Crystal, Space group, Theory, Remark, Result, observed
C9H17NO4, P21, r²SCAN+rVV10, -, energy above the convex hull 156 meV atom⁻¹; cohesive energy Ec 4.41 eV per atom; density 1.42 g/cm3, -
Sn₆LaCa, P4/mmm, r2SCAN, -, tin 5p occupation number per atom 2.6; occupied Sn 5p band centre relative to EF -2.88 eV, -
ErLi₂SbS₄, P2/m, r2SCAN, -, ΔHf -1.43 eV per atom, -
IrRh₄Cr, Cmmm, r2SCAN, -, density of states at the Fermi level 0.88 per eV per atom, -
OsCrLi₄O₆, C2, r²SCAN+U, -, principal component of the electric field gradient at the chromium site -0.33 ×10²¹ V/m²; EFG asymmetry parameter η at the Cr site 0.24; Cr NQCC (absolute value) 1.20 MHz; highest Cr NQR frequency 0.608 MHz, -
ZnPd₂Ti, Fm3̄m, r2SCAN, -, unscreened free-electron (Drude) plasma energy 4.49 eV; energy of the lowest plasmon mode 12.06 eV; plasmonic FOM (−Re ε/Im ε) at 633 nm 0.02; total solar absorptance of an opaque surface 43 %; daylight transmission at 10 nm thickness 28 %; mean interband ε″ (800–2500 nm) 34, -
SnLiS₂, R3̄m, r2SCAN, "metallic, and in good metals electrons carry most of the heat", Pugh's ductility index (B/G) 1.60; compressional wave velocity 4.79 km/s; transverse acoustic velocity 2.80 km/s; vm 3.10 km/s; Debye temp. 343 K; minimum lattice thermal conductivity κ_min 0.80 W/mK, -
Ni₂CeSrGe₄, Amm2, r2SCAN, -, Bader volume averaged over Sr sites 17.7 Å3; Bader volume averaged over Ce sites 21.0 Å3; Bader volume averaged over Ni sites 14.9 Å3; Bader volume averaged over Ge sites 21.2 Å3, -
Zn₃Tb, Pnma, r2SCAN, -, interband imaginary permittivity ε″ at 3 eV 16; interband imaginary permittivity ε″ at 5 eV 7.2, -
Al₂Fe₇La₃, R3̄m, r2SCAN, -, magnetic moment 0.00 Bohr magnetons per atom, -
Ag2CoF6, P21/c, r²SCAN+U, -, elastic constant C11 43.9 GPa; elastic constant C12 16.7 GPa; elastic constant C13 36.5 GPa; elastic constant C22 43.4 GPa; elastic constant C23 36.2 GPa; elastic constant C33 78.7 GPa, -
h-tungstia, P6/mmm, GW (G0W0 from r²SCAN), -, calculated E_gap 1.58 eV, "WO3 (hexagonal, P6/mmm): band gap 2.74 eV (nanostructure, UV-vis diffuse reflectance)"
Ga₂Ca₂Ba, C2/m, r2SCAN, -, Bader volume averaged over Ba sites 35.6 Å3; Bader volume averaged over Ca sites 26.2 Å3; Bader volume averaged over Ga sites 41.9 Å3, -
Rb6VP4, P63mc, r²SCAN+rVV10, -, Bader volume averaged over Rb sites 30.4 Å3; Bader volume averaged over V sites 11.4 Å3; Bader volume averaged over P sites 42.8 Å3, -
C₁₄H₁₀Cl₄Fe₂N₈, P2₁/c, r²SCAN+rVV10, -, electron effective mass m* (in-plane) 16 m0; electron DOS mass mde 10 m0; Nc at 300 K 8.5e+20 cm⁻³; separation between the lowest conduction band and the next one of the same spin 0.00 eV; mh* 25 m0; effective mass of holes within the layers 17 m0, -
InTaHf₂, P4/mmm, r2SCAN, -, bulk modulus B0 123 GPa, -
In₂YBa₃O₆, P3̄m1, r2SCAN, -, Bader volume averaged over Ba sites 25.3 Å3; Bader volume averaged over Y sites 11.7 Å3; Bader volume averaged over In sites 26.2 Å3; Bader volume averaged over O sites 15.3 Å3, -
GaPtDy, Pnma, r2SCAN, -, width of the hyperbolic frequency range 0.00 eV; mean interband ε″ (800–2500 nm) 40, -
Ag₂RhY, I4/mmm, r2SCAN, -, Y 4d contribution to N(EF) in states per eV per Y atom 0.46; Rh 4d contribution to N(EF) in states per eV per Rh atom 0.25; Ag 4d contribution to N(EF) in states per eV per Ag atom 0.017, -
Zn₆Ag₅Pt, Immm, r2SCAN, -, mean Bader effective charge QB of Pt -1.03 e; mean Bader effective charge QB of Ag -0.25 e; mean Bader effective charge QB of Zn 0.38 e, -
PuB6, Pm-3m, r2SCAN, -, principal component of the electric field gradient at the boron site -1.18 ×10²¹ V/m²; EFG asymmetry parameter η at the B site 0.00; B NQCC (absolute value) 1.16 MHz; highest B NQR frequency 0.580 MHz, -
Sn₂CaGeTe₄, P2/m, r²SCAN+rVV10, -, energy offset between the first and second valence bands 1.19 eV, -
Ca₁₁Sr, P6/mmm, r2SCAN, -, density 1.64 g/cm3, -
In₃LaCa₅, P6₃/mcm, r2SCAN, -, mean Bader effective charge QB of Ca 1.23 e; mean Bader effective charge QB of La 0.99 e; mean Bader effective charge QB of In -2.39 e, -
SnHf₃, Pm3̄m, r2SCAN, -, DOS at EF with SOC 0.63 per eV per atom, -
GaCu₃Sr₂Ge₄, P4̄m2, r2SCAN, -, cell volume per atom 18.9 Å^3/atom, -
parabrandtite (Ca₂Mn(AsO₄)₂·2H₂O), -, HSE06, -, calculated E_gap 4.25 eV, -
Cu6AuGa2, Immm, r2SCAN, -, copper 3d occupation number per atom 9.7; occupied Cu 3d band centre relative to EF -3.17 eV; gold 5d occupation number per atom 9.7; occupied Au 5d band centre relative to EF -5.02 eV; gallium 4s occupation number per atom 1.4; occupied Ga 4s band centre relative to EF -6.83 eV, -
Ir₃Rh, I4/mmm, r2SCAN, -, DOS at EF with SOC 0.92 per eV per atom; binding energy per atom relative to free atoms (SOC included) 6.14 eV per atom, -
MoRb₂IBr₅, I4mm, r²SCAN+U+rVV10, -, energy separation to the next valence band of the same spin 0.00 eV, -
Pd₁₂Mn₃Ge, P4/mmm, r2SCAN, -, manganese 3d occupation number per atom 5.4; occupied Mn 3d band centre relative to EF -2.86 eV; palladium 4d occupation number per atom 9.3; occupied Pd 4d band centre relative to EF -2.71 eV; germanium 4s occupation number per atom 1.5; occupied Ge 4s band centre relative to EF -8.48 eV, -
C₁₂H₁₈MoS₆, P1̄, r²SCAN+rVV10, -, Bader volume averaged over Mo sites 13.6 Å3; Bader volume averaged over C sites 10.3 Å3; Bader volume averaged over H sites 6.8 Å3; Bader volume averaged over S sites 25.9 Å3, -